Q: What does optB86b-vdW give for LaAgSb2 [P4/nmm]?
A: The energy of formation is -0.76 eV/atom.

Task: estimate the r²SCAN result for B2 ScAl.
Answer: energy of formation -0.47 eV/atom

Task: estimate the r²SCAN+D3 result for antifluorite Mg2Sn [Fm-3m].
Answer: energy of formation -0.26 eV/atom
In the lab, it shows a formation enthalpy of -18.3 kcal/mol, or -0.265 eV/atom (298 K).

Task: estimate the r²SCAN result for alpha-PbAlO(BO3).
Answer: energy of formation -2.53 eV/atom

Task: estimate the PBE0 result for Zr5Pb3 [P63/mcm].
Answer: energy of formation -0.41 eV/atom
Experiment gives it a formation enthalpy of -404 kJ/mol (give or take 0.032, by direct synthesis calorimetry).

Q: What does rev-vdW-DF2 give for α-AgGaO2 [R-3m]?
A: The energy of formation is -1.34 eV/atom.

Q: What does SCAN give for fangite (Tl3AsS4)?
A: The energy of formation is -0.36 eV/atom.

Q: What does vdW-DF-cx give for PbVO3Cl [Pnma]?
A: The energy of formation is -1.99 eV/atom.

Q: What does revPBE give for NaCl-type CeS?
A: The energy of formation is -1.99 eV/atom.
Measurements on it find a formation enthalpy of -459.4 kJ/mol (298 K).

Q: What does LDA give for Bi2Mo2O9 [P21/c]?
A: The energy of formation is -1.99 eV/atom.

Q: What does AM05 give for Heusler Co2TiAl [Fm-3m]?
A: The energy of formation is -0.63 eV/atom.
When Co2TiAl (Fm-3m) is measured, the formation enthalpy is -220 kJ/mol (powder, 298 K, high-temperature direct synthesis calorimetry).

Q: What does HSE give for pyrochlore La2Hf2O7 [Fd-3m]?
A: The energy of formation is -3.69 eV/atom.